KFe2As2 (space group I4/mmm) | r2SCAN | calculated least direct gap: 0.38 eV
monoclinic CsBi intermetallic (space group P2$_1$/c) | HSE06 | calculated least direct gap: 0.83 eV | calculated band gap with spin-orbit coupling: 0.55 eV
HgCl2 (space group Cmc21) | HSE06 | calculated least direct gap: 4.18 eV; vs observed: HgCl2 (Pnma): band gap = 4.4 eV
hexagonal YAcCl$_6$ (yttrium actinium chloride) (space group P-6) | HSE06 | calculated least direct gap: 5.86 eV
monoclinic Li$_4$CuAlSe$_4$ (lithium copper aluminum selenide) (space group P2$_1$) | HSE06 | calculated least direct gap: 3.37 eV
orthorhombic NaOH (space group Pnma) | r2SCAN | calculated least direct gap: 4.37 eV
tetragonal KCrO$_2$ (potassium chromium oxide) (space group I-42d) | HSE06 | calculated least direct gap: 1.97 eV
tetragonal LiCuIn$_2$Se$_4$ (lithium copper indium selenide) (space group I-4) | HSE06 | calculated least direct gap: 1.57 eV; vs observed: LiCuIn2Se4 (alloy, I-42d): band gap = 1.5 eV
Cu2CoSiO5 (space group C2/m) | r2SCAN+U | calculated least direct gap: 0.93 eV
trigonal Mn$_2$TeO$_6$ (space group P-31c) | PBE | calculated least direct gap: 0.74 eV
hexagonal Li$_2$MnF$_6$ (lithium manganese fluoride) (space group P6$_2$22) | r2SCAN | calculated least direct gap: 3.48 eV
trigonal Na$_3$LaBi$_2$ intermetallic (space group P-3m1) | HSE06 | calculated least direct gap: 1.12 eV
orthorhombic Be$_2$MnO$_3$ (beryllium manganese oxide) (space group Cmc2$_1$) | r2SCAN+U+rVV10 | calculated least direct gap: 4.26 eV
rhombohedral ordered MnSe$_{0.5}$S$_{0.5}$ (space group R-3m) | HSE06 | calculated least direct gap: 3.21 eV | density: 4.84 g/cm³
BeSiSe3 (space group I-42d) | HSE06 | calculated least direct gap: 2.93 eV
β-BaHf(PO$_4$)$_2$ | HSE06 | calculated least direct gap: 6.38 eV
LiSrAlF$_6$ (LiSAF) | PBE | calculated least direct gap: 7.36 eV; vs observed: optical gap = 10.4 eV (optical absorption edge)
monoclinic BaIr$_2$Se$_4$ (barium iridium selenide) (space group P2$_1$/m) | HSE06 | calculated least direct gap: 1.99 eV
rhombohedral LuAcO$_3$ (lutetium actinium oxide) (space group R-3c) | HSE06 | calculated least direct gap: 5.26 eV | density: 9.73 g/cm³
orthorhombic BaAu$_2$Se$_2$ (barium gold selenide) (space group Fmmm) | r2SCAN | calculated least direct gap: 1.28 eV
monoclinic NiAlCrO$_4$ (nickel aluminum chromium oxide) (space group P2/c) | r2SCAN+U | calculated least direct gap: 3.19 eV
monoclinic Cu$_2$Pt$_3$S$_4$ (copper platinum sulfide) (space group P2$_1$/c) | HSE06 | calculated least direct gap: 1.05 eV
rhombohedral Na$_2$Y$_2$SnTe$_5$ (sodium yttrium tin telluride) (space group R3m) | HSE06 | calculated least direct gap: 2.24 eV
cotunnite-type CaH$_2$ (space group Pnma) | r2SCANh | calculated least direct gap: 4.91 eV | density: 1.98 g/cm³ | energy above competing phases: -360 meV/atom; vs observed: density = 1.9 g/cm³ (orthorhombic, calculated from unit cell)